Computed values

Formula	Space group	System	Functional	Remark	Result	observed
CoFeNiPt	R3m, rhombohedral	-	DFT-r2SCAN	-	net magnetization 1.49 Bohr magnetons per atom	CoFeNiPt (alloy, Fm-3m): saturation moment per atom = 1.452 μB (50 K, isothermal magnetization)
Ge2Si2Ti2VZr	Pmmm, orthorhombic	2 + 2 superlattice	DFT-PBEsol	-	average distance from Ge to its 12 nearest neighbors 2.823 Å	-
NiSn	P63/mmc, hexagonal	-	optB88-vdW	-	average volume per atom 17.5 Å3/atom	volume = 18.18 Å³/atom (diffraction)
AlGa2InSb4	Pmm2, orthorhombic	3 + 3 superlattice	DFT-PBE	-	density ρ 5.031 g/cm^3; average nearest-neighbor distance 2.719 Å; unit cell dimension a 4.476 Å; cell length b 26.92 Å; c lattice constant 6.313 Å; average distance from Al to its 4 nearest neighbors 2.711 Å	-
AlAs3GaIn	Pm, monoclinic	1 + 1 superlattice	PET-OMat-S (machine-learned potential)	-	VRH shear modulus G 32.58 GPa; Young's modulus (Voigt–Reuss–Hill average) 82.08 GPa	-
HfZrCN	P-6m2	2 + 2 superlattice	MACE-MPA-0 (machine-learned potential)	-	bulk modulus B_0 237 GPa	-
HgSSeZn	R3m, rhombohedral	1 + 1 superlattice	DFT-PBE	-	average volume per atom 25.2 Å3/atom	-
ZrSeTe	-	sheet, two layers, parallel, Se over Te	DFT (LDA)	-	vacuum work function 5.19 eV	-
As2Mg2Zn	P-4m2, tetragonal	-	PET-OMat-S (machine-learned potential)	-	VRH shear modulus G 34.16 GPa; Young's modulus (Voigt–Reuss–Hill average) 86.31 GPa; stiffness matrix element C11 122.5 GPa; stiffness matrix element C12 26.07 GPa; stiffness matrix element C13 38.00 GPa; stiffness matrix element C33 98.94 GPa	-
Li2O2Zn	P-3m1, trigonal	-	DFT-PBEsol	-	density ρ 4.271 g/cm^3; average nearest-neighbor distance 1.962 Å; unit cell dimension a 3.128 Å; c lattice constant 5.106 Å; average distance from Zn to its 6 nearest neighbors 2.180 Å	-
cobalt dioxide (CoO2)	-	nanosheet, two layers, turned 180°, O over O	HSE03	-	highest spin magnetic moment among all atomic sites 1.137 μB	-
AsCd2I	-	nanosheet	PBE+D3(BJ)	doubtful	ionization potential 4.16 eV	-